{"formula": "Na2Au2PbGe", "sg": "Cm", "case": "+1.5% biaxial strain in the (001) plane", "xc": "DFT-PBE", "longest Pb–neighbour distance in the first coordination sphere [angstrom]": 2.952, "lattice strain perpendicular to the (001) planes [%]": -1.585}
{"formula": "K2OsCl4Br2", "sg": "Imm2", "case": "at 1 GPa", "xc": "DFT-PBEsol", "longest Os–neighbour distance in the first coordination sphere [angstrom]": 2.457, "volumetric strain [%]": -5.044}
{"formula": "PbCl2 (lead chloride)", "sg": "Fm-3m", "xc": "DFT-PBEsol", "Poisson's ratio ν_H in the Hill approximation": 0.367, "isotropic aggregate V_P [km/s]": 3.299, "v_t (polycrystal) [km/s]": 1.513, "θ_D from the mean sound velocity [K]": 167.9, "measured": "PbCl2 (orthorhombic, Pnma): Poisson's ratio = 0.342 (298 K, Hill average of single-crystal constants, Brillouin scattering elastic constants), longitudinal speed of sound = 2.698 km/s (single crystal, 298 K, isotropic Hill average from single-crystal elastic constants, Brillouin scattering), transverse speed of sound = 1.323 km/s (298 K, isotropic Hill average from single-crystal constants, Brillouin scattering elastic constants), Debye temperature = 148.7 K (single crystal, 298 K, from elastic constants, isotropic Hill average from single-crystal elastic constants, Brillouin scattering)"}
{"formula": "CrNbN2", "sg": "P4/mmm", "case": "AFM, alternating (001) planes", "xc": "DFT-PBEsol", "net spin moment [Bohr magnetons per atom]": 0.00}
{"formula": "SiO2", "sg": "Pna21", "case": "+1.2% uniaxial strain along [010]", "xc": "non-SCC DFTB (tight binding)", "volume per atom [Å3/atom]": 14.1, "measured": "unstrained SiO2 (P3221): volume = 12.58 Å³/atom (298 K, diffraction)"}
{"formula": "NbWO4", "sg": "Cmmm", "case": "uniaxial [100] strain of -0.8%", "xc": "DFT-r2SCAN", "volume per atom [Å3/atom]": 11.3}
{"formula": "MoS2 (molybdenum disulfide)", "case": "nanosheet", "xc": "DFT-r2SCAN", "calculated E_g (direct) [eV]": 1.910}
{"formula": "CrHfN2", "sg": "P4/mmm", "xc": "DFT-HSE06", "calculated energy gap [eV]": 0.00}
{"formula": "Pb2ZrGeO6", "sg": "Amm2", "case": "Amm2 configuration, 50% heteroatomic pairs", "xc": "vdW-DF-cx", "remark": "doubtful: it includes the strain energy of another functional's geometry", "energy difference ΔE with respect to the Pmm2 ordered configuration [meV per atom]": 12.47}
{"formula": "Ni4SnO8", "sg": "R-3m", "xc": "PBE+U", "largest atomic spin magnetic moment [μB]": 1.790}
{"formula": "AlGa3As2Sb2", "sg": "P1", "case": "P1 configuration, 46% heteroatomic pairs", "xc": "DFT-r2SCAN", "remark": "doubtful: it includes the strain energy of another functional's geometry", "ΔE_f [eV per atom]": -0.32}
{"formula": "Pb3ZrTi2O9", "sg": "Cm", "xc": "LAK", "calculated E_g (direct) [eV]": 3.123}
{"formula": "Zn2SeTe", "sg": "P3m1", "xc": "DFT-PBE", "ΔE_f [eV per atom]": -0.55}
{"formula": "Ta5NbV2C8", "sg": "P2/m", "case": "uniaxial [100] strain of +0.5%", "xc": "DFT-PBE", "calculated energy gap [eV]": 0.00}
{"formula": "YTiO3", "sg": "Pm-3m", "xc": "LAK", "remark": "doubtful: it includes the strain energy of another functional's geometry", "energy difference ΔE with respect to the R-3c phase [meV per atom]": 230.0}
{"formula": "ZrSnO4", "sg": "P-3m1", "case": "biaxially strained by +1.5% in the (0001) plane", "xc": "DFT (LDA)", "volume per atom [Å3/atom]": 13.5}
{"formula": "HfWO5", "sg": "Pmc21", "case": "in the TiWO5 lattice", "xc": "DFT-PBEsol", "effective mass of electrons [m₀]": 0.99}
{"formula": "InGaN2", "sg": "Pmc21", "case": "uniaxial [010] strain of +0.75%", "xc": "HSE06@PBE", "calculated energy gap [eV]": 1.55, "measured": "In0.5Ga0.5N (alloy, wurtzite, P63mc): band gap = 1.75 eV (film, 295 K, optical absorption)"}
{"formula": "L12 TiZn3", "xc": "PET-OMat-S (machine-learned potential)", "ΔE_f [eV per atom]": -0.21}
{"formula": "HfZrSi2O8", "sg": "C222", "case": "uniaxial [100] strain of +1%", "xc": "DFT-PBE", "remark": "doubtful", "lowest ω_opt(Γ) (< 0 if imaginary) [cm⁻¹]": 54.74}
{"formula": "SbCrN", "sg": "P4/nmm", "xc": "MACE-MPA-0 (machine-learned potential)", "volume per atom [Å3/atom]": 15.7}
{"formula": "Sn2GeSi2", "sg": "Imm2", "case": "+2.4% strain along the [100] axis, no transverse cell relaxation", "xc": "DFT-PBEsol", "density of electronic states g(E) within roughly 0.2 eV on either side of the Fermi level [states/eV per atom]": 0.079, "E_strain [meV per atom]": 4.630, "axial stress under uniaxial loading (tensile positive) [GPa]": 2.385}
{"formula": "In5PAs4", "sg": "I-4", "case": "biaxially strained by +2% in the (001) plane", "xc": "GFN1-xTB (tight binding)", "lowest ω_opt(Γ) (< 0 if imaginary) [cm⁻¹]": 42.14}
{"formula": "Pb2SnI6", "sg": "P-3m1", "xc": "HSE06@PBE", "calculated energy gap [eV]": 2.52}
{"formula": "Au2CdSiSe4", "sg": "I-4", "xc": "DFT-PBEsol", "theoretical density [g cm⁻³]": 7.118, "nearest-neighbor distance averaged over all atoms [angstrom]": 2.426, "a-axis lattice constant [angstrom]": 5.860, "unit-cell parameter c [angstrom]": 11.55, "avg. NN distance at the Au site (4 neighbors) [angstrom]": 2.581}
{"formula": "SnGeS2Se2", "sg": "P2/m", "xc": "HSE06@PBE", "calculated energy gap [eV]": 0.83}
{"formula": "HfSnS2Se2", "sg": "P3m1", "case": "biaxially strained by -1.2% in the (0001) plane", "xc": "GW (G0W0 from LDA)", "calculated E_g (direct) [eV]": 1.702}
{"formula": "beta-platinum dioxide", "sg": "Pnnm", "case": "+2.4% biaxial (001) strain at constant perpendicular cell length", "xc": "DFT-PBE", "lowest ω_opt(Γ) (< 0 if imaginary) [cm⁻¹]": 160.9}
{"formula": "L12 PaIr3", "case": "biaxially strained by -2.4% in the (001) plane", "xc": "PET-MAD-S 1.6 (machine-learned potential)", "E_strain [meV per atom]": 24.97, "average in-plane stress (tensile positive) [GPa]": -10.45}
{"formula": "In3NPAs", "sg": "Cm", "xc": "DFT-PBEsol", "density of electronic states g(E) within roughly 0.4 eV on either side of the Fermi level [states/eV per atom]": 0.143}
{"formula": "MnFeCo6", "sg": "P4/mmm", "case": "biaxially strained by +1.6% in the (110) plane", "xc": "DFT-PBEsol", "remark": "doubtful", "volume per atom [Å3/atom]": 10.7}
{"formula": "GaBAsSb", "sg": "Pmm2", "case": "+3% strain along the [100] axis, no transverse cell relaxation", "xc": "r2SCAN+D4", "remark": "doubtful", "density of electronic states g(E) within roughly 0.2 eV on either side of the Fermi level [states/eV per atom]": 0.036}